formula, space group, case, theory, remark, average volume per atom [A^3/atom], expt.
orthorhombic Cu2CoSnSe4, Fmm2, -, PET-OMat-S (machine-learned potential), -, 23.2, Cu2CoSnSe4 (I-42m): volume = 22.72 Å³/atom (diffraction)
tetragonal Ag2Cu2Al3, I4mm, (001) plane strained biaxially by -0.5%, r²SCAN, -, 14.5, -
MgZnO2, Pmn21, -0.5% biaxial strain in the (001) plane, SevenNet-l3i5 (machine-learned potential), -, 12.8, -
SnGeO4, Cmmm, +1% biaxial strain in the (001) plane, rigid-ion Morse (force field), -, 10.8, -
monoclinic K2SnBr6, -, -, GGA-PBE, -, 36.4, -
TiFeO3, R3c, -, PET-OMat-S (machine-learned potential), not the ground state, 10.9, TiFeO3 (R-3): volume = 10.53 Å³/atom (diffraction)
W3GeSi5, Cm, -, r²SCAN, -, 13.7, -
cubic Ir4Mn3Al, Im-3m, -, optB88-vdW, -, 13.9, -
AgSbF2Br2, Pmn21, -, PET-MAD-S 1.6+D3(BJ) (machine-learned potential), doubtful: it relaxed to a cell whose proportions differ from the given one's by over 8%, 20.9, -
trigonal Ti5NbN6, P-3m1, under uniaxial strain of +0.75% in the [1-100] direction, GGA-PBEsol, -, 9.5, -
trigonal V5HfCN5, P3m1, -, GGA-PBEsol, -, 9.0, -
cubic ScTi3N4, Pm-3m, (001) plane strained biaxially by -1%, GFN1-xTB (tight binding), -, 9.2, -
triclinic In2GaAlSb4, P1, -, PET-OMat-S (machine-learned potential), -, 33.2, -
trigonal ordered Cd0.5Hg0.5Se, P3m1, -, GGA-PBEsol, -, 28.7, -
rhombohedral ZnSiO3, R32, under uniaxial strain of +2.4% in the [0001] direction, rigid-ion Morse (force field), -, 9.1, unstrained ZnSiO3 (C2/c): volume = 11.05 Å³/atom (diffraction)
monoclinic GeHf2N4, Pm, -, SevenNet-0 (machine-learned potential), -, 14.9, -